{"formula": "monoclinic CoGa₄Pd₇", "sg": "Pm", "case": "double counting: fixed, bands: pbesol, kelvin: 600", "xc": "PBEsol+DMFT at 600 K with a fixed double counting, paramagnetic", "paramagnet's gap by DMFT [eV]": 0.0, "mass enhancement by DMFT": 2.06, "electronic heat capacity coefficient γ by DMFT, per formula unit [mJ/(mol K²)]": 31.2, "paramagnet's largest lasting local moment along one axis by DMFT [μB]": 1.12, "largest instantaneous local moment along one axis by DMFT [μB]": 1.69}
{"formula": "β-BMo", "experiment": "BMo (α, I41/amd): Young's modulus 345 GPa (298 K)", "xc": "r²SCAN", "shear modulus [GPa]": 207, "Young's modulus [GPa]": 512}
{"formula": "trigonal Cr₂O₆W", "sg": "P321", "experiment": "Cr2O6W (P42/mnm): density 6680 kg/m³", "xc": "r²SCAN+U", "density [g/cm³]": 6.86, "energy above competing phases [meV/atom]": 43}
{"formula": "rhombohedral N₄Sc₂Zn₃", "sg": "R3̄m", "xc": "r²SCAN", "volume [Å³/atom]": 11.4}
{"formula": "orthorhombic GaO₂Ta", "sg": "Cmcm", "xc": "r²SCAN", "formation energy [eV/atom]": -2.08}
{"formula": "monoclinic Ce₂CoSe₄", "sg": "P2₁", "xc": "r²SCAN", "formation energy [eV/atom]": -1.63}
{"formula": "orthorhombic InNaO₄Sn(010)", "sg": "Pmc2₁", "xc": "r²SCAN", "surface energy [J/m2]": 0.88}
{"formula": "α-O₇V₂Zn₂", "experiment": "O7V2Zn2 (C2/m): volume 12.71 Å³/atom (diffraction)", "xc": "r²SCAN", "volume [Å³/atom]": 13.2}
{"formula": "MgReF6", "sg": "R-3", "xc": "r²SCAN", "bulk modulus [GPa]": 22}
{"formula": "monoclinic Nb₂O₅Sn₂", "sg": "P2₁/c", "xc": "r²SCAN+rVV10", "net magnetic moment [μB/atom]": 0.00}
{"formula": "rhombohedral La₇Mo₇O₃₀(112̄0)", "sg": "R3̄", "xc": "r²SCAN+U", "ionization energy [eV]": 5.10}
{"formula": "orthorhombic BFe₂Mn(210)", "sg": "Pnma", "xc": "GGA-PBEsol", "surface energy [J/m2]": 3.45}
{"formula": "tetragonal N₂SeSr₂", "sg": "I4₁/amd", "xc": "r²SCAN", "largest altermagnetic splitting [eV]": 0.24, "mean altermagnetic splitting [eV]": 0.056, "lead of the best altermagnetic order over the best other [meV per magnetic atom]": 46.9}
{"formula": "tetragonal Al₂CaO₁₂Ru₂Sr₃", "sg": "P4₂/nnm", "xc": "r²SCAN", "largest atomic moment [μB]": 1.48, "magnetisation [T]": 0.00, "lead of parallel spins over the best other order [meV per magnetic atom]": -77}
{"formula": "trigonal CuPSn", "sg": "P3̄m1", "xc": "r²SCAN+rVV10", "formation energy [eV/atom]": -0.04}
{"formula": "orthorhombic CuOSi", "sg": "C222", "xc": "r²SCAN", "density [g/cm³]": 4.35, "energy above competing phases [meV/atom]": 109, "cohesive energy [eV/atom]": 5.24, "states at Fermi level [per eV per atom]": 0.17}